First-principles data

## hexagonal Br2FLa (P6_3/mmc, #194), ε_[11-20] = +0.75%, uniaxial
PBEsol+D3(BJ) results
remark: doubtful: it relaxed to a cell whose proportions differ from the given one's by over 8%
wavenumber of the lowest-lying optical phonon at the Brillouin zone centre (negative if imaginary): 28.03 1/cm

## orthorhombic MnPt2 (Immm, #71)
SCAN results
remark: not the ground state
total magnetic moment per atom: 1.37 μ_B/atom

## tetragonal Al5N4Sb (I-4m2, #119)
r2SCAN-L results
atomic volume: 13.5 Å³ per atom

## MgZnO2 (R3m), +1.2% biaxial strain in the (10-10) plane
r2SCAN0 results
calculated minimum vertical band gap: 4.365 eV
measured: MgZnO2 (alloy, P63mc): band gap = 4.5 eV (film)

## tetragonal In6N8SiZn (P-42m, #111)
DFT-r2SCAN results
remark: doubtful: the gap is so narrow that the bands may be inverted
electron effective mass m*: 0.04 m0

## Mg3BN3 (P63/mmc), -0.75% biaxial strain in the (0001) plane
rVV10 results
atomic volume: 12.5 Å³ per atom
measured: unstrained Mg3BN3 (P63/mmc): volume = 12.46 Å³/atom (diffraction)

## rhombohedral ordered Cd0.5Zn0.5Se0.75Te0.25 (R3m, #160)
DFT-HSE06 results
atomic volume: 27.5 Å³ per atom

## orthorhombic GdMoN3 (Cmcm, #63)
DFT-r2SCAN results
wavenumber of the lowest-lying optical phonon at the Brillouin zone centre (negative if imaginary): 86.14 1/cm

## NaAlHfO4 (I-4)
DFT-HSE06 results
atomic volume: 16.4 Å³ per atom

## tetragonal HfInZr (P4/nmm, #129)
PET-OMat-S (machine-learned potential) results
formation energy: -0.12 eV/atom

## triclinic SbZn (P-1, #2)
PET-OMat-S (machine-learned potential) results
atomic volume: 27.2 Å³ per atom
measured: SbZn (Pbca): volume = 24.41 Å³/atom (diffraction)

## CsInS2 (I4/mcm)
optB88-vdW results
atomic volume: 30.6 Å³ per atom